Simulation summary

- SnPtS4, sheet: GGA-PBEsol electron affinity (EA) 4.97 eV
- TaNbO4 (space group P21/c), +3.6% equibiaxial strain in (100): SevenNet-l3i5 (machine-learned potential) ΔE vs. the undeformed cell 30.98 meV atom⁻¹, mean in-plane normal stress in the tension-positive convention 11.34 GPa
- scandium tantalate (ScTaO4) (space group Cmmm): MACE-MPA-0 (machine-learned potential) B0 187 GPa
- CdZn2In2O6 (space group R3m): GGA-PBEsol (remark: doubtful) hole effective mass mh* harmonically averaged over directions 0.930 mₑ
- MgZr2N3I (space group P4/mmm): r²SCAN N(E) within ~0.2 eV of EF 0.220 states/eV per atom, arithmetic mean of the Voigt and Reuss shear moduli 56.11 GPa, Young's modulus (Voigt–Reuss–Hill average) 144.3 GPa, elastic modulus C11 297.6 GPa, elastic modulus C12 120.2 GPa, elastic modulus C13 34.09 GPa
- InGaPSb (space group P3m1), with the lattice vectors of InGaAsSb: GGA-PBE elastic modulus C44 21.69 GPa, ν_VRH 0.228, longitudinal acoustic velocity (polycrystalline average) 3.860 km/s, polycrystalline shear wave velocity 2.292 km/s, ΘD (elastic) 243.3 K
- defect chalcopyrite cadmium thioaluminate, -1.2% equibiaxial strain in (110): SCAN calculated energy gap 3.34 eV; vs lab value: unstrained CdAl2S4 (tetragonal, I-4): band gap = 4.2 eV (approximate)
- K2HgTiTe4 (space group I-42m), -3% equibiaxial strain in (001): MACE-MPA-0+D3(BJ) (machine-learned potential) lowest zone-center optical phonon frequency (negative if imaginary) 21.91 cm-1
- Fe2CoB (space group I-4): GGA-PBE magnetic moment 1.32 μB per atom
- Ca2CoAg (space group P4/mmm), +2% equibiaxial strain in (001): GGA-PBEsol calculated energy gap 0.00 eV
- M'-yttrium tantalate: HSE06@PBE calculated minimum direct band gap 6.333 eV; vs lab value: YTaO4 (C2/c): optical gap = 5.0 eV (single crystal, absorption edge from Tauc plots of polarized transmittance)
- ZrN (space group P63/mmc): GGA-PBEsol lowest zone-center optical phonon frequency (negative if imaginary) 182.3 cm-1